Computed values

formula	symmetry	system	functional	atomic volume [Å^3/atom]	measured
hexagonal Pt<sub>2</sub>Al<sub>3</sub> intermetallic	P6<sub>3</sub>/mmc	at 3 GPa	LAK	17	-
orthorhombic TiTaIrNi<sub>5</sub> intermetallic	Pmm2	-	HSE	12	-
rhombohedral InSbS<sub>2</sub>	R3m	-0.75% biaxial strain in the (0001) plane	rVV10	26	-
trigonal In<sub>4</sub>Al<sub>2</sub>P<sub>5</sub>As	P3m1	-0.8% biaxial strain in the (0001) plane	r²SCAN	24	-
tetragonal CuZrF<sub>6</sub> (copper(II) hexafluorozirconate)	I4/m	-	r2SCAN+D3(BJ)	16	-
monoclinic benzene (C<sub>6</sub>H<sub>6</sub>)	-	-	HSE06+D3	10	volume = 8.37 Å³/atom (120 K, diffraction)
trigonal ordered Ga<sub>0.75</sub>Al<sub>0.25</sub>Se<sub>0.625</sub>S<sub>0.375</sub>	P3m1	-	r2SCAN+D3(BJ)	23	-
monoclinic I<sub>2</sub>Br	C2	-1% uniaxial strain along [100]	rev-vdW-DF2	39	-
2H-TaS2	P63/mmc	+1% biaxial strain in the (0001) plane	r2SCAN+D3(BJ)	20	unstrained TaS2 (P63/mmc): volume = 19.18 Å³/atom (diffraction)
triclinic C<sub>7</sub>H<sub>5</sub>NO<sub>5</sub>	P-1	-	r2SCAN+D3(BJ)	10	volume = 9.91 Å³/atom (120 K, diffraction)
orthorhombic ZrGeW<sub>2</sub>Si<sub>2</sub>	Amm2	-	PET-OMAD-S (machine-learned potential)	15	-
monoclinic cadmium mercury oxide (Cd<sub>5</sub>HgO<sub>6</sub>)	C2/m	-0.8% biaxial strain in the (001) plane	SevenNet-0 (machine-learned potential)	14	-